Simulation summary

## monoclinic Ta2NbMoC3 (Pm)
PBEsol results
mean distance from Nb to its 3 nearest neighbours: 2.164 Å
mean distance from Mo to its 3 nearest neighbours: 2.130 Å

## tetragonal hafnium germanate (HfGeO4) (I-4m2), (100)-oriented surface, film thickness 3.9 Å
PBE results
surface energy: 0.72 J/m²

## monoclinic Sn6Ge3PbSi2 (C2)
WC results
density of states within about 0.4 eV of the Fermi level: 0.100 states/eV per atom

## bcc elemental iron (Im-3m), (110)-oriented surface, film thickness 17.7 Å
MEAM (force field) results
surface energy: 2.35 J/m²
experimental value: Fe (Im-3m): mean surface energy 1.95 J/m²

## B1 yttrium mononitride, (001)-oriented surface, film thickness 14.6 Å
r2SCAN results
electron affinity: 2.74 eV

## orthorhombic Ni2GeSi (Pmc21), (010)-oriented surface, film thickness 16.8 Å
LDA results
mean distance to the nearest neighbour: 2.264 Å
distance between the film's outermost nuclei: 15.28 Å
shortest distance between two atoms: 2.195 Å

## orthorhombic boron monophosphide (BP) (Fmm2)
LDA results
volume: 15.9 Å³ per atom
experimental value: BP (F-43m): volume 11.77 Å³/atom (diffraction)

## rhombohedral Al2AsSb (R3m), (11-20)-oriented surface, film thickness 10.5 Å
HSE06 results
electron affinity: 4.34 eV

## monoclinic Al2InP2As (Cm)
PBE+D3 results
volume: 23.1 Å³ per atom

## trigonal GaInN2 (P3m1), V_N^0 defect (next to 3 Ga and 1 In), 36 atoms/cell
PBEsol results
mean outward shift of the defect site's first shell of neighbours: 0.030 Å
largest shift of a host atom: 0.344 Å

## trigonal Ga3AlN4 (P3m1), (11-20)-oriented surface, film thickness 6.4 Å
PBE results
electron affinity: 3.95 eV

## MgZnO2 (P3m1), neutral O vacancy (next to 1 Mg and 3 Zn), 32-atom cell, from the pure elements
PBE results
defect formation energy: 4.28 eV

## monoclinic LaScTa2O8 (Cm)
r²SCANh results
computed widest gap near the Fermi level: 4.657 eV
computed gap between filled and empty levels: 4.657 eV

## cubic trimagnesium diphosphide (Mg3P2) (Pn-3m), (111)-oriented surface, film thickness 13.9 Å
PBE results
electron affinity: 3.04 eV

## Cu2SnS3 (Cc), (010) surface, 5.7 Å film
PBEsol results
mean distance to the nearest neighbour: 2.276 Å
distance between the film's outermost nuclei: 4.192 Å
shortest distance between two atoms: 2.228 Å

## Re (P63/mmc), (0001) surface, 6.7 Å film
PBE results
mean distance to the nearest neighbour: 2.697 Å
distance between the film's outermost nuclei: 4.340 Å
shortest distance between two atoms: 2.697 Å

## rhombohedral PbSnSeTe (R3m), (11-20)-oriented surface, film thickness 6.6 Å
r2SCAN results
surface energy: 0.38 J/m²

## rhombohedral zinc silicon nitride (ZnSiN2) (R3m), V_Zn^0 defect, 28-atom supercell, referenced to the pure elements
PET-OMat-S (machine-learned potential) results
defect formation energy: 3.44 eV

## rock salt magnesia, (001)-oriented surface, film thickness 6.3 Å
PBE results
computed band gap: 3.60 eV
experimental value: bulk MgO (Fm-3m): band gap 7.7 eV (approximate)

## hexagonal HgZnS2 (P63mc), (10-10)-oriented surface, film thickness 3.4 Å
HSE06 results
ionization potential: 6.02 eV

## tetragonal PtAl (P4/mmm), (110)-oriented surface, film thickness 9.1 Å
EAM (force field) results
surface energy: 0.97 J/m²

## alpha-thallium metal, Sn_Tl defect, substituted fraction x = 1/36
PBEsol results
lattice constant a: 3.478 Å
lattice constant c: 5.469 Å
mean distance from the doped site to its 12 nearest neighbours: 3.412 Å
change in volume per atom: -0.296 %

## tetragonal GeSi5N8 (I-4), B_Si defect (site 2 of 2), substituted fraction x = 1/10
PBE+D3(BJ) results
remark: doubtful: it includes the strain energy of another functional's geometry
substitution energy: 2.78 eV

## hcp germanium (P63/mmc), (0001)-oriented surface, film thickness 12.5 Å
LDA results
density of states within about 0.2 eV of the Fermi level: 0.535 states/eV per atom